We ran PBEsol on ordered Cd₀.₅Zn₀.₅S₀.₅Se₀.₅ (space group R3m, #160) (same cell size and shape as MgZnSSe) and found that its mean distance to the nearest neighbour is 2.366 Å and its mean distance from the Cd site to its 4 nearest neighbours is 2.501 Å.
We ran r²SCAN+D3(BJ) on CHN₅O₃ (space group Cc, #9) (uniaxial strain ∥ [001]: -0.8%) and found that its volume is 11 Å³ per atom. When unstrained CHN5O3 (Cc) is measured, the volume is 11.22 Å³/atom (173 K, diffraction).
We ran PET-OMat-S (machine-learned potential) on Al₂BP₂As (space group I4̄m2, #119) and found that its volume is 18 Å³ per atom.
We ran PBEsol on V₃W₂ (space group R3̄m, #166) and found that its volume is 14 Å³ per atom.
When MnPt₃ (space group P4/mmm, #123) is calculated with LDA (remark: not the ground state), the density of states within about 0.2 eV of the Fermi level is 1.244 states/eV per atom, the mean Fermi velocity is 3.721 10⁵ m/s, the spin polarisation near the Fermi level is 32.14 % and the largest spin moment on one atom is 3.315 μB. As measured, MnPt3 (Pm-3m) has an ordered moment of 3.72 μB (for Mn, Mn site, incompletely ordered alloy, polarized neutron diffraction).
When Pt₅Cu₂Al₇ (space group Cmmm, #65) is calculated with r2SCAN, the formation energy is -0.8 eV per atom.
When CuSnSb2 (space group I-42d) (-1.5% biaxial strain in the (001) plane) is calculated with r2SCAN, the lattice constant a is 6.101 Å, the lattice constant c is 12.60 Å, the density is 6.030 g/cm³, the mean distance to the nearest neighbour is 2.600 Å, the shortest distance from Sb to its first shell of neighbours is 2.519 Å and the longest distance from Sb to its first shell of neighbours is 2.519 Å.
We ran PET-OMat-S (machine-learned potential) on IrCo₂CuAl₄ (space group R3̄m, #166) and found that its shear modulus (Hill average) is 57.38 GPa, its Young's modulus (Hill average) is 154.2 GPa, its elastic constant C11 is 286.4 GPa, its elastic constant C12 is 118.7 GPa, its elastic constant C13 is 88.31 GPa and its elastic constant C33 is 321.9 GPa.
When GaBAs₂ (space group P4̄m2, #115) is calculated with PBEsol, the elastic constant C33 is 181.4 GPa, the elastic constant C44 is 80.04 GPa, the Poisson's ratio (Hill average) is 0.219, the Vickers hardness (empirical estimate) is 10.13 GPa, the longitudinal speed of sound in a polycrystal is 5.897 km/s and the transverse speed of sound in a polycrystal is 3.536 km/s.
When ordered Rb₂MgSn₀.₅Si₀.₅ (space group Amm2, #38) is calculated with r2SCAN, the formation energy is -0.1 eV per atom.
When ordered Mg₀.₅Zn₀.₅Pd (space group Fm3̄m, #225) is calculated with r2SCAN, the lattice constant a is 6.167 Å, the density is 8.569 g/cm³ and the mean distance to the nearest neighbour is 2.670 Å.
We ran SCAN+rVV10 on CsRb₂CoO₄ (space group I4̄m2, #119) (remark: doubtful: it includes the strain energy of another functional's geometry) and found that its formation energy is -1.4 eV per atom.